PBEsol run on VAl₄ (space group I4/m, #87) (remark: without LO-TO splitting) finished: highest optical phonon frequency at Γ = 361 cm-1
HSE06 run on SrMgO₄ (space group C2, #5), biaxial ε∥ = +1%, (100) plane finished: calculated energy band gap = 4.9 eV
HSE06 run on LaPtAs (space group I41md) finished: calculated energy band gap = 0.0 eV
r2SCAN run on Cu5AgP (space group P4/mmm) finished: E_form = 0.0 eV/atom
HSE06 run on IrSn (space group P2₁/c, #14) finished: DOS within ~0.2 eV of EF = 0.088 states/eV per atom
MACE-MPA-0 (machine-learned potential) run on Zr2PdAg3Al2 (space group P3m1) finished: Voigt–Reuss–Hill shear modulus = 47.79 GPa, Young's modulus (Voigt–Reuss–Hill average) = 125.7 GPa, single-crystal elastic constant C11 = 177.4 GPa, single-crystal elastic constant C12 = 97.97 GPa, single-crystal elastic constant C13 = 63.13 GPa, single-crystal elastic constant C33 = 216.7 GPa
PET-OMat-S (machine-learned potential) run on Y₂CoNi₄Si₃ (space group P4̄m2, #115) finished: lowest optical phonon frequency at Γ (imaginary shown as negative) = 91.93 cm-1
HSE06 run on BaSrMnO₄ (space group I4mm, #107) finished: lattice parameter a = 3.844 angstrom, c lattice constant = 12.92 angstrom, mass per unit volume = 5.982 g/cm3, ⟨dNN⟩ = 2.114 angstrom
Hartree-Fock run on Si2GeC3 (space group Cm) finished: calculated lowest direct band-gap energy E_dir = 9.035 eV
MS-B86bl run on TiVSi (space group P4/nmm, #129) finished: E_form = -0.7 eV/atom
PBEsol run on Ti₂FeIr₂PdAl₂ (space group P4̄m2, #115) finished: average volume per atom = 14 Å³/atom
PBEsol run on Sc6SiC (space group P2/m) finished: average volume per atom = 21 Å³/atom
r2SCAN run on Ti₄Ag₃Au₅ (space group I4mm, #107), I4mm ordering, 60% unlike pairs finished: E_form = -0.2 eV/atom
HSE06+D3(BJ) run on C₅H₄N₂Se₂ (space group P2₁/m, #11), at a pressure of 1.5 GPa finished: average volume per atom = 11 Å³/atom
OFR2 run on AgMnS2 (space group R3m) finished: magnetization M = 0.5 μB per atom
GLLB-SC run on ZnGa2SeTe3 (space group C2) finished: me* = 0.17 m₀
SevenNet-0 (machine-learned potential) run on ScTiRu₆B (space group I4̄m2, #119) finished: average volume per atom = 14 Å³/atom
MACE-MPA-0 (machine-learned potential) run on Lu₄Sn₃PbO₁₄ (space group R3̄m, #166) finished: Voigt–Reuss–Hill shear modulus = 97.23 GPa, Young's modulus (Voigt–Reuss–Hill average) = 248.7 GPa, single-crystal elastic constant C11 = 329.8 GPa, single-crystal elastic constant C12 = 128.5 GPa, single-crystal elastic constant C13 = 128.0 GPa, single-crystal elastic constant C33 = 265.9 GPa
TM run on Nb₄GaS₈ (space group F4̄3m, #216) finished: average volume per atom = 19 Å³/atom; vs expt.: volume = 19.15 Å³/atom (50 K, diffraction)
PBEsol run on CsLiHgTe₂ (space group I4̄m2, #119) (remark: doubtful) finished: average ε∞ = 7.788, n∞ (orientational average) = 2.791
optB88-vdW run on Au2ZnGa3 (space group Pn-3m) (remark: doubtful) finished: DOS within ~0.4 eV of EF = 0.347 states/eV per atom
MACE-MPA-0 (machine-learned potential) run on Li₂BaGeSTeSe₂ (space group Cm, #8) finished: lowest optical phonon frequency at Γ (imaginary shown as negative) = 48.95 cm-1
r2SCAN+SOC run on Mg₂ZrTiIr₂Zn₂ (space group P4̄m2, #115) finished: average volume per atom = 16 Å³/atom
SevenNet-0 (machine-learned potential) run on Gd2AgZn (space group P4/mmm), -1% biaxial strain in the (001) plane finished: average volume per atom = 24 Å³/atom
r2SCAN+rVV10 run on PoBiBr (space group P3m1) finished: strong-absorption onset (α = 10 μm⁻¹) = 1.859 eV, R at 589 nm = 42.53 %, RI at 589 nm = 4.590, k at 589 nm = 0.835, RI at 193 nm = 0.677, k at 193 nm = 1.321
PET-OMat-S (machine-learned potential) run on ordered OsAl₁.₅Ga₀.₅ (space group C2, #5) finished: Voigt–Reuss–Hill shear modulus = 100.0 GPa, Young's modulus (Voigt–Reuss–Hill average) = 253.7 GPa, Poisson's ratio (Voigt–Reuss–Hill average) = 0.268, longitudinal acoustic velocity (polycrystalline average) = 5.535 km s⁻¹, polycrystalline shear wave velocity = 3.116 km s⁻¹, θD^el = 425.6 K
r2SCAN run on ZrPo (space group P6₃/mmc, #194) finished: lowest optical phonon frequency at Γ (imaginary shown as negative) = 92.34 cm-1
optB88-vdW run on Y₆As₂P₃Te (space group C2/m, #12) finished: DOS within ~0.4 eV of EF = 0.206 states/eV per atom
PBEsol run on CrAs₂ (space group Pnnm, #58), 90° magnetic spiral finished: DOS within ~0.4 eV of EF = 0.502 states/eV per atom, largest atomic spin magnetic moment = 1.835 μ_B, ΔE relative to the FM-initialised state = 40.28 meV per Cr atom
HSE06 run on Ir4Pt6Ni2CuAu3 (space group P1), on the lattice of Co4Pt6Ni2CuAu3 finished: DOS within ~0.4 eV of EF = 0.676 states/eV per atom
r2SCAN+D3(BJ) run on ordered InSe₀.₅S₀.₅ (space group P3̄m1, #164) finished: lattice parameter a = 3.947 angstrom, c lattice constant = 16.61 angstrom, mass per unit volume = 5.049 g/cm3, ⟨dNN⟩ = 2.583 angstrom
r2SCAN run on InGaTe₃ (space group P6₃/mmc, #194) finished: mass per unit volume = 5.833 g/cm3, ⟨dNN⟩ = 2.836 angstrom, lattice parameter a = 4.559 angstrom, c lattice constant = 17.95 angstrom, average Te-site bond length (first coordination sphere) = 2.919 angstrom